{"formula": "Fe₄STe₃", "sg": "P4mm, no. 99", "case": "+4.5% biaxial strain in the (001) plane", "xc": "HSE06", "largest spin moment on one atom [μB]": 3.142}
{"formula": "V₂TeSe₆", "sg": "P3̄1m, no. 162", "xc": "HSE12", "largest spin moment on one atom [μB]": 1.861}
{"formula": "CeCoSb2", "sg": "P4/nmm", "case": "spins 90° spiral", "xc": "LDA", "largest spin moment on one atom [μB]": 0.642, "energy relative to the parallel start [meV per Co atom]": 43.06}
{"formula": "C₁₄H₂₀CuF₁₂N₂O₂", "sg": "P2/c, no. 13", "xc": "TASK", "largest spin moment on one atom [μB]": 0.586}
{"formula": "PbMn₂Cl₆", "sg": "P3̄1m, no. 162", "case": "-1% uniaxial strain along [0001]", "xc": "PBEsol", "largest spin moment on one atom [μB]": 4.400, "magnetocrystalline anisotropy (positive for an easy axis) [meV/atom]": -0.040, "magnetocrystalline anisotropy per volume (positive for an easy axis) [MJ/m³]": -0.257, "orbital moment of the most magnetic element [μB]": 0.005, "energy relative to the unstrained cell [meV/atom]": 0.255, "uniaxial stress, positive in tension [GPa]": -0.268}
{"formula": "MgVF₆", "sg": "P4/mmm, no. 123", "case": "P4/mmm order with 67% unlike pairs", "xc": "MVS", "largest spin moment on one atom [μB]": 0.984}
{"formula": "FeSeSN₃Cl₂", "sg": "P1̄, no. 2", "xc": "rev-vdW-DF2", "largest spin moment on one atom [μB]": 0.935}
{"formula": "TaNbCo₄", "sg": "P3̄m1, no. 164", "xc": "PBEsol", "remark": "doubtful: two programs disagree under PBEsol", "largest spin moment on one atom [μB]": 0.443}
{"formula": "RbCoBiCl₆", "sg": "P312, no. 149", "case": "spins alternating (10-11) planes", "xc": "r²SCAN", "largest spin moment on one atom [μB]": 2.643, "energy relative to the ferromagnetic start [meV per Co atom]": -415.9}
{"formula": "rhombohedral BiFeO₃", "sg": "R3c, no. 161", "case": "+6.75% shear strain between [1-100] and [0001]", "experimental value": "unstrained BiFeO3 (rhombohedrally distorted perovskite, R3c): ordered moment 4.11 μB (single crystal, for Fe)", "xc": "LDA", "largest spin moment on one atom [μB]": 3.823}
{"formula": "O", "sg": "P42/mnm", "case": "at 8 GPa", "xc": "sX-LDA", "largest spin moment on one atom [μB]": 0.888}
{"formula": "Co₂CrGaO₆", "sg": "R3, no. 146", "case": "+1.6% biaxial strain in the (0001) plane, other dimensions held", "xc": "vdW-DF-C09", "largest spin moment on one atom [μB]": 2.482}
{"formula": "Li₁₄Mn₂O₉", "sg": "P3̄, no. 147", "case": "+3% biaxial strain in the (0001) plane, other dimensions held", "xc": "AM05", "largest spin moment on one atom [μB]": 4.167}
{"formula": "Mn₂Cr₃AlS₈", "sg": "R3̄m, no. 166", "xc": "LDA", "largest spin moment on one atom [μB]": 3.971}
{"formula": "LaCuF₆", "sg": "R3̄m, no. 166", "case": "on the lattice of AcCuF6", "xc": "HSE06", "largest spin moment on one atom [μB]": 1.215}
{"formula": "CsMnBr₃", "sg": "P6₃/mmc, no. 194", "case": "+2% biaxial strain in the (0001) plane", "experimental value": "unstrained CsMnBr3 (P63/mmc): ordered moment 3.3 μB (for Mn, extrapolated to 0 K, by neutron scattering)", "xc": "PBEsol+U", "remark": "not the ground state", "largest spin moment on one atom [μB]": 4.642, "energy relative to the unstrained cell [meV/atom]": 2.489, "mean in-plane stress, positive in tension [GPa]": 0.579}
{"formula": "VOF₂", "sg": "Imm2, no. 44", "case": "spins parallel", "xc": "rev-vdW-DF2", "largest spin moment on one atom [μB]": 1.027}
{"formula": "Cr₂MoNb₂N₅", "sg": "P1, no. 1", "xc": "HSE06", "remark": "doubtful", "largest spin moment on one atom [μB]": 2.699}
{"formula": "C6H8Cl6Cu2N4", "sg": "P-1", "case": "-0.8% biaxial strain in the (001) plane", "xc": "LDA", "remark": "not the ground state", "largest spin moment on one atom [μB]": 0.081}
{"formula": "La₆IrO₁₂", "sg": "R3̄, no. 148", "xc": "revPBE0", "remark": "doubtful: the run may have ended in a false, metastable or unconverged electronic or spin state", "largest spin moment on one atom [μB]": 0.591, "median energy of the optical transitions [eV]": 8.600}
{"formula": "LaMn2SiN", "sg": "Cmcm", "case": "-0.75% uniaxial strain along [100]", "xc": "r²SCAN", "largest spin moment on one atom [μB]": 3.463, "energy relative to the unstrained cell [meV/atom]": 0.528, "uniaxial stress, positive in tension [GPa]": -1.097}
{"formula": "RbGdS2", "sg": "P63/mmc", "xc": "LDA", "largest spin moment on one atom [μB]": 6.905}
{"formula": "Cr₂InTaO₆", "sg": "R3, no. 146", "xc": "PBEsol", "remark": "doubtful: differences from other cells or methods may come from unequal k-meshes, smearings or other settings", "largest spin moment on one atom [μB]": 3.073}
{"formula": "Na₂MnSnSe₄", "sg": "I4̄, no. 82", "xc": "B1WC", "largest spin moment on one atom [μB]": 4.331}